{"formula": "CaAl2O4", "sg": "P21/m", "xc": "HSE06", "calculated minimum direct band gap [eV]": 6.89}
{"formula": "MoO3-II", "sg": "P21/m", "xc": "HSE06", "calculated minimum direct band gap [eV]": 4.20, "measured": "MoO3 (orthorhombic alpha-MoO3, Pnma): smallest direct gap = 3.2 eV (nanostructure, diffuse reflectance spectroscopy)"}
{"formula": "CuAu-ordered In0.5Al0.5As", "sg": "P-4m2", "xc": "HSE06", "calculated minimum direct band gap [eV]": 1.47, "calculated Eg (with SOC) [eV]": 1.35}
{"formula": "InRbO2", "sg": "R-3m", "xc": "HSE06", "calculated minimum direct band gap [eV]": 3.80, "calculated Eg (with SOC) [eV]": 3.62}
{"formula": "AlMoP3O12", "sg": "R-3", "xc": "HSE06", "calculated minimum direct band gap [eV]": 2.89}
{"formula": "SbI", "sg": "C2/m", "xc": "HSE06", "calculated minimum direct band gap [eV]": 1.49}
{"formula": "Al2MgTe2S2", "sg": "P-3m1", "xc": "HSE06", "calculated minimum direct band gap [eV]": 3.61}
{"formula": "TiBeN2", "sg": "P3m1", "xc": "r2SCANh", "calculated minimum direct band gap [eV]": 2.85, "mass density [g/cm^3]": 4.01, "formation energy ΔEcp relative to the most competing phases [meV per atom]": 62}
{"formula": "In4Ga3O13As", "sg": "R-3", "xc": "HSE06", "calculated minimum direct band gap [eV]": 3.43, "calculated Eg (with SOC) [eV]": 3.37}
{"formula": "Mo3Sc2O12", "sg": "P2/c", "xc": "HSE06", "calculated minimum direct band gap [eV]": 4.10, "calculated Eg (with SOC) [eV]": 4.08}
{"formula": "CdCu2SiTe4", "sg": "I-4", "xc": "HSE06", "calculated minimum direct band gap [eV]": 1.40, "calculated Eg (with SOC) [eV]": 1.15, "mass density [g/cm^3]": 5.68, "formation energy ΔEcp relative to the most competing phases [meV per atom]": 17, "measured": "CdCu2SiTe4 (tetragonal, I-42m): density = 5.8811 g/cm³ (calculated from X-ray cell)"}
{"formula": "mullite-type Al4Bi2O9", "xc": "HSE06", "calculated minimum direct band gap [eV]": 4.10, "calculated Eg (with SOC) [eV]": 3.92}
{"formula": "CdPb3S4", "sg": "R-3m", "xc": "HSE06", "calculated minimum direct band gap [eV]": 1.13, "calculated Eg (with SOC) [eV]": 0.71}
{"formula": "ordered KTa0.5Nb0.5O3", "sg": "P4mm", "xc": "HSE06", "calculated minimum direct band gap [eV]": 3.84, "calculated Eg (with SOC) [eV]": 2.96, "mass density [g/cm^3]": 5.81, "formation energy ΔEcp relative to the most competing phases [meV per atom]": 4, "measured": "KTa0.5Nb0.5O3 (alloy): band gap = 3.6 eV"}
{"formula": "FrCsS", "sg": "P4/nmm", "xc": "HSE06", "calculated minimum direct band gap [eV]": 2.58, "calculated Eg (with SOC) [eV]": 2.51}
{"formula": "TaTl3Te4", "sg": "I-43m", "xc": "HSE06", "calculated minimum direct band gap [eV]": 2.00}
{"formula": "LiAlMo2N4", "sg": "Pnnm", "xc": "HSE06", "calculated minimum direct band gap [eV]": 2.28}
{"formula": "Sr3As2S6", "sg": "P21/c", "xc": "HSE06", "calculated minimum direct band gap [eV]": 2.78}
{"formula": "CsPa3O2N4", "sg": "P21/c", "xc": "HSE06", "calculated minimum direct band gap [eV]": 2.56}
{"formula": "BaCs2SiO4", "sg": "P21/c", "xc": "HSE06", "calculated minimum direct band gap [eV]": 5.10}
{"formula": "HgSrCs4F8", "sg": "P4/mbm", "xc": "HSE06", "calculated minimum direct band gap [eV]": 4.04, "calculated Eg (with SOC) [eV]": 3.93}
{"formula": "Cu16Sb2Si7Se23", "sg": "P1", "xc": "r2SCANh", "calculated minimum direct band gap [eV]": 1.17, "calculated Eg (with SOC) [eV]": 1.04, "mass density [g/cm^3]": 5.35, "formation energy ΔEcp relative to the most competing phases [meV per atom]": 34}
{"formula": "Sr3SiO", "sg": "P63cm", "xc": "HSE06", "calculated minimum direct band gap [eV]": 1.57, "calculated Eg (with SOC) [eV]": 1.46, "mass density [g/cm^3]": 3.92, "formation energy ΔEcp relative to the most competing phases [meV per atom]": 56, "measured": "Sr3SiO (Pnma): optical gap = 0.84 eV (from a Tauc plot for a direct gap, at room temperature, by diffuse reflectance, on a pressed powder)"}
{"formula": "PdSnS", "sg": "Pca21", "xc": "HSE06", "calculated minimum direct band gap [eV]": 0.62, "calculated Eg (with SOC) [eV]": 0.33}